Calculated properties

r2SCAN+D3(BJ) run on SnHfS4 (P-3m1), neutral vacant sulfur site (Va_S) (site 2 of 4), 36-atom cell, from the pure elements finished: formation energy E_f = 4.6 eV
vdW-DF-cx run on Cu3Sr(11-20) slab (R-3m), 8.3 Å film finished: workfunction = 3.2 eV
r2SCAN+D3(BJ)-ATM run on Sr4CaTe5 (I4/mmm), neutral Te vacancy (next to 6 Sr), 30-atom cell finished: computed widest band gap in the vicinity of the Fermi level = 1.496 eV, computed HOMO-LUMO gap = 0.262 eV
MS0 run on SbTe5 (P2/m), neutral Te-on-Sb antisite, 48-atom cell finished: density of states within about 0.4 eV of the Fermi energy = 0.379 states/eV per atom
PET-MAD-S 1.6 (machine-learned potential) run on Ca2RhGeSn(010) slab (C2/m), 8.8 Å film finished: surface energy = 1.0 J m-2
LDA run on NiRhP (P4/nmm) (remark: doubtful: it includes the strain energy of another functional's geometry) finished: ΔH_f = -0.7 eV per atom
r2SCAN run on MnMg3O4 (Pmmm), nitrogen atom occupying an oxygen lattice site (N_O) (site 1 of 3), 1 in 16 (remark: doubtful) finished: total spin moment m_s of the cell = 0.000 μ_B, largest on-site spin moment = 4.415 μ_B
HSE06 run on MgZnSe2 (Pna21), (100) surface, 10.6 Å film finished: E_vac − E_CBM = 3.4 eV
MACE-MPA-0 (machine-learned potential) run on ordered Sr2Si0.5Ge0.5O4 (F222) finished: bulk modulus K = 82 GPa
GW (G₀W₀@PBE) run on CaGeO3 wollastonite, strontium atom occupying a calcium lattice site (Sr_Ca) (site 3 of 3), 1 in 6 finished: computed widest band gap in the vicinity of the Fermi level = 5.835 eV, computed HOMO-LUMO gap = 5.835 eV
PBEsol run on In6Mg5Sr (Cmmm) finished: mean atomic volume = 24 Å3/atom
LDA run on scheelite-type VYO4 (I4_1/a) finished: computed widest band gap in the vicinity of the Fermi level = 2.679 eV, computed HOMO-LUMO gap = 2.679 eV [lab value: VYO4 (I41/amd): band gap 3.7 eV (phosphor host, Eu activated)]
r2SCAN run on NbFe4Pt5 (P4/mmm) finished: magnetic moment per atom = 1.4 μB/atom
vdW-DF3-opt2 run on Ge2Si3C5 (P1) finished: density of states within about 0.4 eV of the Fermi energy = 0.128 states/eV per atom
HSE06 run on Mo2Hf2C3(001) slab (C2/m), 10.4 Å film finished: workfunction = 3.9 eV
rVV10 run on Mo2TaS3Se3 (Cm) finished: density of states within about 0.4 eV of the Fermi energy = 0.400 states/eV per atom
AM05 run on SnPb6S7 (Immm), neutral copper interstitial (Cu_i), 28-atom cell, from the pure elements (remark: doubtful) finished: formation energy E_f = 1.1 eV
HSE06+D3(BJ) run on RhTeBr (P3m1), nanosheet, 3 layers (remark: doubtful) finished: E_vac − E_CBM = 3.8 eV
r2SCAN run on ordered LiAlSe1.5S0.5 (C2) finished: energy of mixing ΔE_mix (reference states: LiAlS2 and LiAlSe2, both in space group I-42d) = 3.534 meV per atom
PBEsol run on GaCoRhHf(110) slab (F-43m), 8.6 Å film finished: workfunction = 4.3 eV
rVV10 run on AlPSe3 (R3), nanosheet, 1 layer finished: average electron effective mass = 0.20 m0
r2SCAN run on LiY3 (P63/mmc) finished: mean atomic volume = 30 Å3/atom
vdW-DF-C09 run on Zn4CdMgS6 (R3), neutral vacant cadmium site (Va_Cd), 48-atom cell, from the pure elements (remark: doubtful: it includes the strain energy of another functional's geometry) finished: formation energy E_f = 4.0 eV
r2SCAN+D3(BJ)-ATM+SOC run on Pt2STe3 (C2/m), sheet, 2 layers finished: workfunction = 4.6 eV
r2SCAN+SOC run on ZnCs2F5 (P4/mmm), neutral vacant cesium site (Va_Cs), 32-atom cell (remark: doubtful: the average over energy may be far from the value at the Fermi level itself, and can even change the other way) finished: density of states within about 0.4 eV of the Fermi energy = 0.575 states/eV per atom
PBEsol run on Ga3Fe13 (Amm2) finished: ΔH_f = -0.1 eV per atom
PBEsol+DMFT run on Co6TaTi (Pmm2) finished: largest persistent d-electron local moment in the paramagnet = 0.550 μ_B, maximum short-time (τ = 0) d-shell moment = 1.612 μ_B, mass enhancement m*/m = 1.803
r2SCAN run on ε-W2C(11-20) slab, 5.2 Å film finished: workfunction = 3.9 eV [lab value: W2C (phase not stated): work function 3.8 eV]
SG4 run on IrTaSi (F-43m), ruthenium atom occupying an iridium lattice site (Ru_Ir), 1 in 16 finished: computed widest band gap in the vicinity of the Fermi level = 0.670 eV, computed HOMO-LUMO gap = 0.000 eV
r2SCAN+D3(BJ) run on PdTa2S6 (C2/m) finished: cell parameter a = 11.84 Å, lattice constant b = 3.275 Å, c = 9.967 Å [lab value: a = 11.787, b = 3.272, c = 9.971 Å (diffraction, on the paper's own axes)]
PBEsol run on TaIr (Pmma), W substituting for Ir (site 1 of 2), 1 in 12 finished: substitution energy E_sub = 1.9 eV
r2SCAN run on Pd3Ti3GeSi2 (Imm2) finished: onset of the high-absorption region (α ≥ 10/μm) = 1.651 eV, optical reflectance for 589 nm light = 61.50 %, real part of the complex refractive index at 589 nm = 5.725, k at 589 nm = 3.776, real part of the complex refractive index at 193 nm = 1.651, k at 193 nm = 2.806